Simulation summary

## Gd2Be2GeO7 (P-421m)
DFT-HSE06 results
calculated band gap: 6.29 eV

## ordered CaHf0.125Ti1.875O5 (No. 8)
r2SCANh results
calculated band gap: 4.36 eV

## Ag16Ge7RuO24 (P1)
DFT-HSE06 results
calculated band gap: 0.86 eV

## Tl24Zn7GeCl40 (I-4m2)
HSEsol results
calculated band gap: 3.42 eV

## zinc-blende InP
DFT-HSE06 results
calculated band gap: 1.42 eV
observed: band gap 1.42 eV (Varshni fit to 0 K)

## ZnRb2GeTe4 (No. 121)
DD-RSH-CAM with spin-orbit coupling results
calculated band gap: 1.59 eV

## SnAuAgTe3 (No. 11)
r2SCAN+rVV10 results
calculated band gap: 0.00 eV

## titanite-type CaSi2O5 (No. 15)
DFT-HSE06 results
calculated band gap: 7.04 eV

## Mg4RuIn8Sn3As16 (I-4m2)
HSEsol results
calculated band gap: 1.04 eV

## monoclinic Al2SrSi2O8 (No. 15)
DFT-r2SCAN results
calculated band gap: 5.42 eV

## TaZr2Te6 (No. 12)
vdW-DF-cx results
calculated band gap: 0.00 eV

## Mg2CaN2 (No. 164)
r2SCANh results
calculated band gap: 3.42 eV
observed: band gap 3.25 eV (powder, optical reflectance)

## Ga3Zn3Sc2 (No. 47)
MS2 results
calculated band gap: 0.00 eV

## Cu2CdSiO4 (I-4)
DFT-HSE06 results
calculated band gap: 0.94 eV

## HfK2Te3 (No. 11)
DFT-HSE06 results
calculated band gap: 1.27 eV

## Cu2SrGeSe4 (No. 40)
HSEsol results
calculated band gap: 1.80 eV

## AlCoLi2O4 (No. 12)
DFT-HSE06 results
calculated band gap: 4.56 eV

## chalcopyrite BeSiAs2, start: r²SCAN
GW (G₀W₀@r2SCAN) results
calculated band gap: 1.91 eV

## rock-salt KCl (Fm-3m)
DFT-r2SCAN results
calculated band gap: 5.83 eV
observed: band gap 8.5 eV

## ordered Ga0.5Al0.5N (No. 156)
evGW0 results
calculated band gap: 4.87 eV

## BeCd8Mg3Te12 (No. 1)
HSEsol results
calculated band gap: 2.07 eV

## TlNbB2O6 (Pna21)
DD-r2SCANH with spin-orbit coupling results
calculated band gap: 5.83 eV

## Ga2MgTe4 (No. 164)
HSE06+D3 results
calculated band gap: 0.78 eV

## Mg3MoO6 (R3)
DFT-HSE06 results
calculated band gap: 3.85 eV

## CrCaO3 (No. 62)
DFT-HSE06 results
calculated band gap: 2.12 eV

## Nb4Ca3O12F2 (No. 166)
DFT-HSE06 results
calculated band gap: 4.21 eV

## DySbTe3 (R3m)
DFT-HSE06 results
remark: 4f levels left out
calculated band gap: 0.98 eV

## Bi2TeO6 (No. 64)
DFT-HSE06 results
calculated band gap: 2.87 eV

## Au4Sc (No. 87)
MS2 results
calculated band gap: 0.00 eV

## NbIn24As7O56 (No. 5)
DFT-HSE06 results
calculated band gap: 2.64 eV

## Ga2Ba3O6 (No. 139)
DFT-HSE06 results
calculated band gap: 2.42 eV

## Hf3Lu4O12 (No. 2)
DFT-HSE06 results
calculated band gap: 6.20 eV